Task: estimate the r²SCAN+rVV10 result for Sr and Sn co-doped wurtzite AlN (4.17% and 4.17% of cation sites, respectively) (stress-free, one quasi-random Al44Sr2Sn2N48 cell) (remark: not checked against measurements).
Answer: a 3.154 Å and c lattice parameter 5.046 Å

Q: What does HSE06 give for hexagonal wurtzite Al0.75Sc0.25N with a cation-site Hf fraction of 4.17% and an anion-site C fraction of 4.17% (stress-free, one quasi-random Al34Sc12Hf2C2N46 cell) (remark: not checked against measurements)?
A: The a is 3.258 Å and the c lattice parameter is 4.976 Å.

Q: What does PBEsol give for a perovskite (CaTiO3)_8 cell with Y occupying 1 and Nb occupying 1 of the Ti positions (lowest arrangement found, stress-free, space group P1, pseudocubic axes a ≤ b ≤ c) (remark: not checked against measurements)?
A: The lattice constant a is 3.854 Å, the lattice constant b is 3.860 Å, the unit cell parameter c is 3.880 Å, the volume per formula unit is 57.71 Å³, the average bond angle at the anions bridging octahedra is 150.3 degrees and the max. cell-angle deviation from 90° is 1.5 degrees.

Q: What does r²SCAN give for Mg-substituted polar orthorhombic ZrO2 with Mg on 3.12% of cation sites and 1.56% of the O sites vacant to compensate it ((111) film at +1% biaxial strain, one quasi-random Zr31MgO63 cell) (remark: not checked against measurements)?
A: The a is 5.305 Å, the b is 5.093 Å and the c lattice parameter is 5.120 Å.

Task: estimate the PBEsol result for cubic AlAs.
Answer: lattice constant a 5.682 Å
In the lab, it shows a = 5.661 Å (zincblende, 298 K).

Q: What does r²SCAN+rVV10 give for perovskite-phase CaZrO3 ((001) film at +1% biaxial strain, space group P21/m, pseudocubic axes a ≤ b) (remark: not checked against measurements)?
A: The lattice constant a is 4.039 Å, the lattice constant b is 4.039 Å, the unit cell parameter c is 3.977 Å, the volume per formula unit is 64.86 Å³, the average bond angle at the anions bridging octahedra is 145.3 degrees and the max. cell-angle deviation from 90° is 2.0 degrees.

Task: estimate the r²SCAN result for wurtzite AlN with Lu on 16.7% of the cation sites ((0001) film at -1% biaxial strain, one quasi-random Al40Lu8N48 cell) (remark: not checked against measurements).
Answer: a 3.179 Å and c lattice parameter 5.097 Å

Q: What does r²SCAN give for GaLi2Rh in F-43m, No. 216?
A: The lattice constant a is 5.943 Å.
Experimentally, GaLi2Rh (F-43m) has a = 6.032 Å (diffraction).